1. MgZr8Al2Pb4N4 in Pm: PBEsol average volume per atom 19 Å³/atom
2. Zr6Sn2C5 in P-3m1: r2SCAN average volume per atom 16 Å³/atom
3. Mg4Ti3O10 in P1: HSE06 average volume per atom 11 Å³/atom
4. TaGe2 in Fddd: r2SCAN average volume per atom 16 Å³/atom [observed: TaGe2 (P6222): volume 15.79 Å³/atom (diffraction)]
5. LiRh3O6 in C2/m: SCAN average volume per atom 11 Å³/atom
6. InGa(PO4)2 in C2/m: r2SCAN average volume per atom 11 Å³/atom
7. W7Sb4Se14 in P-3: r2SCAN+D4 average volume per atom 24 Å³/atom
8. NbCoSi2 in Pbam: r2SCAN average volume per atom 13 Å³/atom
9. Sr3P2 in C2/m: r2SCAN average volume per atom 33 Å³/atom
10. inverse spinel cadmium indium sulfide in Imma: r2SCAN average volume per atom 23 Å³/atom [observed: CdIn2S4 (Fd-3m): volume 22.48 Å³/atom (diffraction)]
11. Cu2SiSe3 in Cc: HSE06 average volume per atom 21 Å³/atom
12. SnIrBr5 in Pnma, no spin: r2SCAN average volume per atom 36 Å³/atom